First-principles data

With PET-OMat-S (machine-learned potential), we obtain for LaLuO3 (P-6m2) a lowest optical phonon at the zone centre (negative if imaginary) of 68.89 cm⁻¹, a mean lattice thermal conductivity at 300 K of 8.696 W/(m K), a lattice thermal conductivity across the c axis at 300 K of 7.558 W/(m K), a lattice thermal conductivity along the c axis at 300 K of 10.97 W/(m K) and a mean lattice thermal conductivity at 300 K with a single isotope of each element of 8.699 W/(m K). With PET-OMat-S (machine-learned potential), we obtain for cubic BAs (+3% biaxial strain in the (001) plane, other dimensions held) an energy relative to the unstrained cell of 23.11 meV/atom and a mean in-plane stress, positive in tension of 8.329 GPa. With DFT-PBEsol, we obtain for NbAu7 (Im-3m) an elastic constant C11 of 172.8 GPa, an elastic constant C12 of 180.8 GPa, an elastic constant C44 of 35.52 GPa and a highest zone-centre vibration of the computed cell of 171.0 cm⁻¹. With rSCAN, we obtain for AlIn2P2As (I-4m2) a computed smallest direct gap of 1.377 eV. Experimentally, Ir (Fm-3m) has a product of resistivity and mean free path of 3.8 10⁻¹⁶ Ω m² (film, 295 K, by Fuchs' model, Fuchs-Sondheimer fit of resistivity against thickness). Calculations on fcc Ir (Fm-3m) (+2.4% uniaxial strain along [001]) with DFT-PBEsol yield a density of states within about 0.2 eV of the Fermi level of 0.914 states/eV per atom, a mean Fermi velocity of 7.913 10⁵ m/s, a Drude plasma energy (mean over directions) of 10.58 eV, a Drude plasma energy (in the basal plane) of 10.53 eV, a Drude plasma energy (along c) of 10.70 eV and a resistivity times mean free path, ρλ (mean over directions) of 3.716 10⁻¹⁶ Ω m². With PBE+D3(BJ), we obtain for B2 LuAu (Pm3̄m) (remark: without LO-TO splitting) a top optical phonon of 94 cm⁻¹. Calculations on W2RuAl5 (P4/mmm) with MACE-MPA-0 (machine-learned potential) yield a volume of 14.8 Å³ per atom. With TPSS, we obtain for CuAu-ordered GaAlN₂ a volume of 11.1 Å³ per atom.